formula & space group & system & theory & result & experiment \\
\hline
nickel(II) nitrate (Ni(NO3)2) & R-3 & (02-21) surface plane & r2SCAN+U+rVV10 & γ_surf 0.09 J/m² & - \\
Sr2CrGeO6 & Fm-3m & - & r2SCAN+U & cell volume per atom 11.1 Å^3/atom & - \\
TlAg47S24 & P2/m & (001) surface & r²SCAN & γ_surf 0.33 J/m² & - \\
PtLi2Sb & F-43m & (111) surface plane & r2SCAN+rVV10 & γ_surf 0.76 J/m² & - \\
Fe6LaCaBa4O16 & Pmmm & - & r2SCAN+U & ρ_calc 5.98 g/cm³; energy relative to competing phases 10 meV atom⁻¹; electronic density of states at the Fermi level N(EF) 0.14 per eV per atom & - \\
ReCuAg2O4Te & P2_12_12_1 & - & r²SCAN & cell volume per atom 21.1 Å^3/atom & - \\
chalcostibite-type copper antimony diselenide & - & - & r2SCAN+D4 & ΔHf -0.16 eV/atom & formation enthalpy -98.4 kJ/mol (at 298 K, by electromotive force measurements) \\
Ti2NiS4 & C2/m & (101) surface plane & r²SCAN & electron work function 4.77 eV & - \\
Hf4Ge2N3 & P6_3/mmc & V_Ge^{0} & r²SCAN & change in net magnetic moment per vacancy 0.00 Bohr magnetons & - \\
Ga2Ge2O7 & P2/m & - & HSE & theoretical band gap 3.86 eV & - \\
RuCoBa2O6 & P6_3/mmc & - & r²SCAN & maximum on-site magnetic moment 2.72 Bohr magnetons; volume magnetization μ0M 0.00 T; energy change from FM to the most stable non-FM ordering -98 meV per magnetic atom & - \\
InLiSe & R-3m & - & r2SCAN+rVV10 & ΔHf -0.86 eV/atom & - \\
NiPtSi & P4/nmm & - & r²SCAN & cell volume per atom 12.6 Å^3/atom & - \\
Zn6HgO7 & R3 & - & DD-RSH-CAM with spin-orbit coupling & theoretical band gap 2.42 eV & - \\
cesium hexafluorogermanate (Cs2GeF6) & Fm-3m & - & evGW0 & theoretical band gap 12.01 eV & - \\
W4Y5LaSb2O24 & P2 & - & GGA-PBEsol & magnetization M 0.00 μB/atom & - \\